Simulation summary

Co3Pt2Ni3 (space group P-4m2), +1% biaxial strain in the (001) plane
functional: CHGNet 0.3.0 (machine-learned potential)
cell volume per atom: 12.2 Å³/atom

monoclinic TiZr2HfO8 (space group Pm), -1.5% biaxial strain in the (001) plane
functional: SevenNet-l3i5+D3(BJ) (machine-learned potential)
strain energy: 0.252 meV per atom
half-trace of the in-plane stress tensor (compression negative): -0.623 GPa

TaNb2N3 (space group C2/m)
functional: GGA-PBEsol
density of states within about 0.4 eV of the Fermi energy: 0.413 states/eV per atom

trigonal MoW3S2Se6 (space group P3m1), +2.4% uniaxial strain along [11-20]
functional: PBE+D3(BJ)
remark: doubtful
electron effective mass: 0.57 m₀

monoclinic Sn2AlAgNa4 (space group C2/m)
functional: PET-OMAD-S (machine-learned potential)
incompressibility: 22 GPa

hexagonal MoHfN2 (space group P-6m2), +2% biaxial strain in the (0001) plane
functional: GGA-PBEsol
remark: without LO-TO splitting
ω_max(Γ): 551 1/cm

rhombohedral AlCu2Pt (space group R-3m)
functional: r²SCAN
computed band gap Eg: 0.00 eV

rhombohedral AlGaY2O6 (space group R3)
functional: HSE
computed band gap Eg: 6.11 eV

hexagonal MnCsI3 (space group P63/mmc)
functional: TPSS
computed Eg (direct): 2.495 eV

trigonal HfSnS4 (space group P-3m1), on the lattice of SnPtS4
functional: PET-OMAD-S+D3(BJ) (machine-learned potential)
remark: doubtful: it relaxed to a cell whose proportions differ from the given one's by over 8%; without LO-TO splitting
ω_max(Γ): 375 1/cm

Zr4CAs4 (space group I4/mmm)
functional: SCAN
remark: doubtful: it includes the strain energy of another functional's geometry
ΔEf: -0.53 eV atom⁻¹

half-Heusler NiMnSb (space group F-43m)
functional: r²SCAN
computed band gap Eg: 0.00 eV
experiment: band gap = 0 eV (C1_b half-Heusler, metallic, no gap)

L21 AlFe2Mn
functional: GGA-PBEsol
remark: not the ground state
D_calc: 7.320 g/cm^3
average nearest-neighbor distance: 2.425 Å
a-axis lattice constant: 5.601 Å
average nearest-neighbor distance at the 8-coordinate Al site: 2.425 Å
experiment: a = 5.84 Å (polycrystal, 295 K, X-ray diffraction)

monoclinic SnSiO4 (space group P2), at 3 GPa
functional: MACE-MPA-0 (machine-learned potential)
cell volume per atom: 13.7 Å³/atom

NaCl-type MgSe, +1.5% uniaxial strain along [110]
functional: r²SCAN
remark: without LO-TO splitting
ω_max(Γ): 192 1/cm

monoclinic TaPb2LaO6 (space group C2/m), -3% biaxial strain in the (001) plane
functional: MACE-MPA-0 (machine-learned potential)
cell volume per atom: 15.5 Å³/atom

theta-Al2O3
functional: DFT-LDA
electron effective mass: 0.39 m₀

orthorhombic HfSi3O8 (space group Immm), on the lattice of GeSi3O8
functional: GGA-PBEsol
computed band gap Eg: 3.76 eV

monoclinic WSi3O8 (space group C2), -2% uniaxial strain along [001]
functional: GLLB-SC
computed Eg (direct): 3.284 eV

tetragonal TiPbO2Te (space group P4mm)
functional: WC
directionally averaged hole effective mass (harmonic mean): 0.483 m₀

rhombohedral Co2NF (space group R3m)
functional: GGA-PBEsol
remark: doubtful
ΔEf: -0.45 eV atom⁻¹

W8Cr2Re5 (space group P42/mnm)
functional: GGA-PBE
maximum site-projected spin moment: 1.340 μ_B

monoclinic Al6Cu4CoRu (space group P2/m)
functional: SevenNet-l3i5 (machine-learned potential)
ΔEf: -0.28 eV atom⁻¹

MgZn4O5 (space group P3m1), +1% biaxial strain in the (0001) plane, other dimensions held
functional: rigid-ion Morse (force field)
strain energy: 2.397 meV per atom
half-trace of the in-plane stress tensor (compression negative): 3.199 GPa